First-principles data

| Compound | Symmetry | System | measured | Theory | Remark | Result |
|---|---|---|---|---|---|---|
| AgInS$_2$ (AIS) | #156 | - | AgInS2 (phase not stated): band gap = 1.95 eV | HSE06 with spin-orbit coupling | - | calculated energy band gap 1.7 eV |
| WBa$_{12}$Na$_{15}$As$_{16}$ | #1 | - | - | r2SCAN+rVV10 | - | maximum local magnetic moment 0.41 μ_B; magnetisation μ$_{0M}$ 0.00 T; ferromagnetic stabilization energy relative to the lowest competing magnetic order -2 meV per magnetic atom |
| MoHf$_5$N$_6$ | #12 | isolated Cu solute atom | - | DFT (PBEsol) | - | solution enthalpy ΔH$_{sol}$ of copper 0.48 eV; enthalpy of dissolution per Cu atom at saturation 0.48 eV; V(cell with one Cu solute) − V(pristine cell) -0.9 Å³; enthalpy of solution at saturation relative to that from the pure element 0.00 eV |
| Mg$_3$Se$_2$S | #9 | point defect Ru$_{Mg}$ | - | r2SCAN+rVV10, against HSE06's band edges | - | donor ionisation energy (E$_C$ − E$_D$) 2.45 eV; energy of the defect's acceptor level (E$_{VBM}$ = 0) 2.90 eV; deepest defect level measured from the nearest band edge 1.40 eV |
| h-BTO | - | - | volume = 13.21 Å³/atom (296 K, diffraction) | hybrid DFT (HSE06) | - | mean atomic volume 13 Å³/atom |
| Sn$_3$CuZr$_5$ | #193 | - | - | r2SCAN+rVV10 | - | mean atomic volume 21 Å³/atom |
| GeI$_4$ (germanium(IV) iodide) | #14 | - | - | r2SCAN+rVV10 | - | shear modulus 5 GPa; elastic modulus 13 GPa |
| Ti$_3$N | #167 | - | - | DFT (r2SCAN) | - | E$_{surf}$ for the lowest-energy termination of the most easily formed face in the N-rich limit 2.20 J m-2; work function of the most stable termination of the lowest-energy surface in the N-rich limit 3.59 eV |
| (110)-oriented PtTcHf$_2$ surface | #225 | - | - | DFT (r2SCAN) | - | surface energy γ 1.9 J m-2 |
| Ag$_{16}$Si$_7$CS$_{24}$ | #1 | - | - | r2SCANh | - | mean atomic volume 21 Å³/atom |
| (0001)-oriented ordered InTe$_{0.5}$S$_{0.5}$ surface | #156 | - | - | band alignment in G0W0 (on r2SCAN's bands) | from the mean of two unlike faces | E$_{vac}$ − E$_{VBM}$ at the G0W0 level 5.65 eV; EA (G0W0, most stable surface) 4.08 eV |
| In$_2$Ba$_3$O$_5$ClF | #107 | - | - | DFT (r2SCAN) | - | bulk elastic modulus 61 GPa |